DFT results

In the lab, Al4SiC4 (P63mc) shows a band gap of 2.4 eV (hexagonal, single crystal, UV-Vis-NIR transmittance). According to HSE06 hybrid DFT, hexagonal Al4SiC4 has a calculated band gap Eg of 1.97 eV.